DFT (PBEsol) gives GaAl7As8 [P-4m2] a lowest zone-center optical phonon frequency (negative if imaginary) of 76.83 cm⁻¹, an average high-frequency dielectric constant of 9.968 and a mean long-wavelength refractive index of 3.157.
RPBE gives Ag5 Ni1 Sn2 [Pmm2, #25] (uniaxially strained by +2.4% along [001], zero transverse strain) a density of states N(E) averaged over approximately E<sub>F</sub> ± 0.2 eV of 0.401 states/eV per atom, a strain energy of 3.447 meV/atom and a uniaxial stress (tension positive) of 2.064 GPa.
PET-OMat-S+D3(BJ) (machine-learned potential) gives Ag1 Cl2 Li1 [R3m, #160] an incompressibility of 28 GPa.
DFT (PBEsol) gives In2NSb [P-4m2] a calculated density of 6.413 g/cm3, a mean NN distance of 2.376 Å, a lattice parameter along the a axis of 3.885 Å, a unit-cell edge length c of 6.269 Å and a ⟨d⟩ from the Sb site to its 4 NNs of 2.820 Å.
DFT (PBE) predicts that CuSbS2 [C2/m] has a ⟨d⟩ from the Cu site to its 4 NNs of 2.490 Å.
HSE06 hybrid DFT predicts that calcite-type ScBO<sub>3</sub> has a calculated smallest direct gap of 6.222 eV.
LAK predicts that Ge4 O8 Sn1 W1 [P2/m, #10] (remark: doubtful: it includes the strain energy of another functional's geometry) has an E<sub>f</sub> of -1.45 eV/atom.
DFT (PBE) predicts that ordered Hf<sub>0.5</sub>Zr<sub>0.5</sub>O<sub>2</sub> [Cmmm, #65] has a calculated bandgap of 3.70 eV.
rev-vdW-DF2 predicts that ordered W<sub>0.25</sub>Mo<sub>0.75</sub>Se<sub>0.25</sub>Te<sub>1.75</sub> [P3m1, #156] (uniaxially strained by +3% along [11-20]) has a mean transverse normal strain of -0.651 %.
Measurements on unstrained Cu2 Mn1 S4 Sn1 (I-42m) find a saturation moment per atom of 0.5875 μB (in a saturating field, 1.4 K, vibrating-sample magnetometry). DFT (PBEsol) predicts that Cu2 Mn1 S4 Sn1 [I-42m, #121] (lattice fixed to that of Cu<sub>2</sub>MnSnSe<sub>4</sub>) has a net magnetic moment μ of 0.62 μB per atom.
DFT (PBEsol) predicts that CaPbCrNbO6 [F-43m] has a mean atomic volume of 11.9 A^3/atom.
DFT (PBE) predicts that Ni3 Pd1 Si8 [P4/mmm, #123] has a mean atomic volume of 14.2 A^3/atom.
DFT (PBE) gives ordered Ta<sub>0.5</sub>Nb<sub>1.5</sub>VN<sub>3</sub> [P3m1, #156] (+0.75% (0001) biaxial strain) a mean atomic volume of 10.4 A^3/atom.
HSE06@PBE gives C1 O4 Si1 [Cmmm, #65] (pressure: 15 GPa) a calculated bandgap of 4.12 eV.
DFT (PBEsol) gives Ag1 Cu1 S4 Tl2 [I-4, #82] a lowest zone-center optical phonon frequency (negative if imaginary) of 45.54 cm⁻¹.
DFT (PBE) predicts that Cd1 Cu1 Ge2 O6 [R3, #146] has a calculated density of 6.288 g/cm3, a mean NN distance of 1.957 Å, a lattice parameter along the a axis of 5.117 Å, a unit-cell edge length c of 14.58 Å and a ⟨d⟩ from the Cu site to its 6 NNs of 2.195 Å.
As measured, unstrained BeF2 (P3121) has a volume of 11.21 Å³/atom (100 K, diffraction). MACE-MPA-0+D3(BJ) (machine-learned potential) gives α-quartz BeF<sub>2</sub> (+0.75% (0001) biaxial strain) a mean atomic volume of 11.9 A^3/atom.
HSE06@PBE gives an isolated sheet of ordered GeS<sub>0.5</sub>Se<sub>0.5</sub> (remark: doubtful: the step to a band edge, which was taken from another method's bands, may not hold here) an ionization energy of 4.44 eV.
DFT (PBE) predicts that an isolated sheet of Bi1 Sb1 Se1 Te2 has an E<sub>f</sub> of -0.24 eV/atom.
PET-OMat-S (machine-learned potential) predicts that an isolated sheet of Cd1 Ni1 Te4 Ti1 (biaxial strain ε<sub>∥</sub> = +1.5%) has a strain energy of 2.182 meV/atom and a mean in-plane stress (σ<sub>xx</sub> + σ<sub>yy</sub>)/2 (negative in compression) of 1.253 N/m.
DFT (PBEsol) gives MnAu2 [I4/mmm] (+0.8% biaxial strain in the (001) plane) a lattice strain perpendicular to the (001) planes of -1.030 %.
In the lab, unstrained Co1 O1 (Fm-3m) shows a volume of 9.68 Å³/atom (diffraction). DFT (PBEsol) gives Co1 O1 [R3m, #160] (-1% (0001) biaxial strain) a mean atomic volume of 10.5 A^3/atom.
PBE+D3(BJ) gives Cd1 O2 Pb1 [P4mm, #99] a calculated bandgap of 1.47 eV.
rSCAN gives La2Au2GeIn [P3m1] a mean atomic volume of 25.3 A^3/atom.
PET-OMat-S (machine-learned potential) predicts that Co2 Fe1 Pd1 [P4/mmm, #123] (remark: without LO-TO splitting) has a highest Γ-point phonon frequency of 246 cm⁻¹.
optB88-vdW predicts that La3 Pt3 Sb4 [I-43d, #220] has a density of states N(E) averaged over approximately E<sub>F</sub> ± 0.4 eV of 0.797 states/eV per atom.
When Ni (Fm-3m) is measured, the C12 is 147.3 GPa (cubic, single crystal, 298 K), the C44 is 125 GPa (fcc), the ordered moment is 0.6 μB (for Ni, reduced to saturation at 0 K), the Poisson's ratio is 0.31 (polycrystal, 295 K) and the longitudinal speed of sound is 5700 m/s (293 K). When Ni (Fm-3m) is measured, the product of resistivity and mean free path is 18.3 10⁻¹⁶ Ω m² (film, 295 K, by Fuchs' model, Fuchs-Sondheimer fit of resistivity against thickness). DFT (PBEsol) predicts that Ni has a C12 of 184.5 GPa, a C44 of 151.0 GPa, a maximum atom-resolved spin moment of 0.701 μB, a ρ<sub>0λ</sub> averaged over transport directions of 3.861 10⁻¹⁶ Ω m², a ν<sub>VRH</sub> of 0.294 and a v<sub>L</sub> (polycrystal) of 6.333 km/s.
In experiments on unstrained B1 N1 (phase not stated), the band gap is 6.4 eV (300 K, indirect). GW (G0W0 from PBE) gives B1 N1 [Fmm2, #42] (uniaxially strained by -2.4% along [100]) a calculated bandgap of 4.93 eV.
rev-vdW-DF2 predicts that GeSb2Se2Te2 [R3m] (-0.8% biaxial strain in the (0001) plane) has a strain energy of 0.911 meV/atom and an average in-plane stress (σ<sub>xx</sub> + σ<sub>yy</sub>)/2 (tensile > 0) of -0.637 GPa.
MACE-MPA-0 (machine-learned potential) gives Al2 C3 N3 Nb8 [P-3m1, #164] (uniaxially strained by +2.25% along [0001]) a strain energy of 3.991 meV/atom and a uniaxial stress (tension positive) of 4.382 GPa.
DFT (PBEsol) predicts that ZrTi3O8 [C222] has a longest O–neighbour distance in the first coordination sphere of 2.111 Å.
PET-OMat-S+D3(BJ) (machine-learned potential) gives Cs1 H4 Li1 O5 S1 [Cm, #8] (+1.5% (001) biaxial strain) a strain energy of 0.823 meV/atom and an average in-plane stress (σ<sub>xx</sub> + σ<sub>yy</sub>)/2 (tensile > 0) of 0.669 GPa.